{"formula": "ordered Hf0.5Zr0.5Se0.75S1.25", "case": "free-standing 2D crystal, under an in-plane biaxial strain of -1.5%", "xc": "DFT-PBE", "harmonic average of the effective mass of holes over crystal directions [mₑ]": 0.202, "E_strain [meV atom⁻¹]": 5.470, "avg. in-plane σ_2D (tension > 0) [N/m]": -1.404}
{"formula": "ordered Cd0.5Mg0.5Ga2O4", "sg": "F-43m, no. 216", "case": "under biaxial strain of -1% in the (001) plane", "xc": "DFT-PBEsol", "remark": "doubtful", "harmonic average of the effective mass of holes over crystal directions [mₑ]": 1.059}
{"formula": "ordered Sn0.5Ge0.25Si0.25", "sg": "P3m1, no. 156", "xc": "DFT-PBE", "lowest zone-centre optic mode frequency (negative when imaginary) [cm-1]": 39.28}
{"formula": "InSb3Se3Te3", "sg": "R3m, no. 160", "xc": "PET-OMat-S+D3(BJ) (machine-learned potential)", "lowest zone-centre optic mode frequency (negative when imaginary) [cm-1]": 21.84}
{"formula": "K3CO3F", "sg": "R-3c", "case": "-2% biaxial strain in the (10-10) plane", "xc": "MACE-MPA-0 (machine-learned potential)", "atomic volume [A^3/atom]": 17, "observed": "unstrained K3CO3F (R-3c): volume 16.27 Å³/atom (diffraction)"}
{"formula": "Bi2RuFeO6", "sg": "C2/m", "case": "at 1.5 GPa", "xc": "AM05", "magnetic moment per atom [μB/atom]": 0.5}
{"formula": "Cd2C", "sg": "Fm-3m", "xc": "DFT-PBEsol", "DOS within ~0.2 eV of E_F [states/eV per atom]": 0.127}
{"formula": "N2NbTi", "sg": "C2/m, no. 12", "case": "uniaxially strained by -1.5% along [010]", "xc": "rSCAN", "DOS within ~0.2 eV of E_F [states/eV per atom]": 0.421, "E_strain [meV atom⁻¹]": 2.881, "uniaxial normal stress (compression negative) [GPa]": -5.499}